Simulation summary

According to MACE-MPA-0 (machine-learned potential), K2ClI in R-3m (remark: without LO-TO splitting) has a highest phonon wavenumber at q = 0 (without LO–TO splitting) of 129 cm-1. According to MACE-MPA-0 (machine-learned potential), marcasite-type FeP2 in Pnnm (+4.5% biaxial strain in the (001) plane) has a ΔE vs. the undeformed cell of 63.83 meV/atom and a mean biaxial stress (tension positive) of 16.76 GPa. At the PBE level, Pt2PdCoSi4 in Pm shows a mean bond length between the Co site and its 10 nearest neighbours of 2.566 Å. At the PBEsol level, Ga2HfZrP4F2 in Imm2 (at 6 GPa) shows an a-axis length of 3.778 Å, a unit cell dimension b of 14.79 Å, a lattice parameter c of 6.304 Å, a theoretical density of 5.383 g/cm^3, an average nearest-neighbor distance of 2.261 Å and a shortest F–X distance (X in the first shell) of 2.093 Å. At the r2SCAN level, wurtzite CdTe in P63mc shows a V/N of 35 Å^3/atom. Experimentally, CdTe (F-43m) has a volume of 34.01 Å³/atom (diffraction). At the rev-vdW-DF2 level, MgCuO2 in P4mm shows a V/N of 13 Å^3/atom. At the r2SCAN level, Ti2Si3C5 in P3m1 (at 5 GPa) shows an average electronic part of the relative permittivity of 10.32 and a n_∞ (orientational average) of 3.212. At the PBE level, GeSc2Se2Te2 in Imm2 (-1% uniaxial strain along [001]) shows a ΔE vs. the undeformed cell of 0.825 meV/atom and an axial stress under uniaxial loading (tensile positive) of -0.975 GPa. At the PBEsol level, intermetallic Fe3Co3Pt2 in Pmmm (+2.25% [100] uniaxial strain) shows an a-axis length of 3.692 Å, a unit cell dimension b of 3.611 Å, a lattice parameter c of 7.285 Å, a theoretical density of 12.56 g/cm^3, an average nearest-neighbor distance of 2.547 Å and a shortest Pt–X distance (X in the first shell) of 2.553 Å. According to GFN1-xTB (tight binding), 3R-WS2 (ε_biax = +1% in the (10-10) plane) (remark: without LO-TO splitting) has a highest phonon wavenumber at q = 0 (without LO–TO splitting) of 442 cm-1. When unstrained WS2 (P63/mmc) is measured, the highest zone-centre phonon is 438.3 cm⁻¹ (powder, 300 K, infrared reflectance). At the rev-vdW-DF2 level, iron selenide (FeSe) in P4/nmm (remark: doubtful) shows an a-axis length of 3.642 Å, a lattice parameter c of 5.470 Å, a theoretical density of 6.170 g/cm^3, an average nearest-neighbor distance of 2.300 Å, a shortest Se–X distance (X in the first shell) of 2.300 Å and a first-shell Se bond distance (max.) of 2.300 Å. Experimentally, it has a = 3.773, c = 5.529 Å (alpha, PbO (B10) type, X-ray diffraction) and a density of 6.7 g/cm³ (300 K). At the PET-OMat-S (machine-learned potential) level, a two-dimensional crystal of Al2SeS (biaxial strain ε_∥ = +3%) shows a ΔE vs. the undeformed cell of 14.87 meV/atom and an avg. in-plane σ_2D (tension > 0) of 2.527 N/m. According to PBEsol, chromium zirconium titanium nitride (Cr2ZrTiN4) in Pmm2 (+1% [010] uniaxial strain) has a magnetic moment per atom of 0.5 μ_B/atom. At the r2SCAN level, Ga4P2AsSb in Amm2 (+3% uniaxial strain along [100], other dimensions held) shows an average nearest-neighbor distance of 2.441 Å, a shortest Sb–X distance (X in the first shell) of 2.584 Å and a first-shell Sb bond distance (max.) of 2.586 Å. According to PET-OMat-S (machine-learned potential), orthorhombic ZnGeN2 in Pna21 has a relative energy E_rel (reference: Ima2 structure) of -423.1 meV/atom. According to r2SCAN, Pt2PdNiSi4 in Pm (at 20 GPa) has a density of states N(E) averaged over approximately E_F ± 0.2 eV of 0.245 states/eV per atom.